- trigonal ordered Cd0.5Zn0.5Se (P3m1, no. 156), (11-20) slab, slab thickness = 4.2 Å: LDA calculated band gap 2.46 eV [experiment: bulk Cd0.5Zn0.5Se (alloy, F-43m): band gap 2.1 eV (experimental value quoted from Adachi's 2009 compilation)]
- orthorhombic ordered Sn0.5Ge0.5Se0.5Te0.5 (Pmc21, no. 26): PBE0@PBE calculated band gap 1.55 eV